First-principles data

Hf1 S1 Se5 Sn2 (P3m1, no. 156), -1.5% uniaxial strain along [1-100]; B1WC; calculated lowest direct band-gap energy E_dir 1.787 eV
Mo2 S1 Se2 Te1 (P3m1, no. 156), +1% biaxial strain in the (0001) plane; HSE03; calculated lowest direct band-gap energy E_dir 0.756 eV
beta-MnO2 (P42/mnm), -0.75% biaxial strain in the (001) plane; HSE06; calculated lowest direct band-gap energy E_dir 1.894 eV; largest on-site spin moment 2.522 μ_B; strain energy 1.601 meV/atom; direction-averaged in-plane stress σip (positive for tension) -3.721 GPa [expt.: unstrained MnO2 (P42/mnm): band gap 0.26 eV (powder), ordered moment 2.34 μB (for Mn)]
Ge3 H3 O6 Sc1 (R3m, no. 160); PBE0; calculated lowest direct band-gap energy E_dir 4.096 eV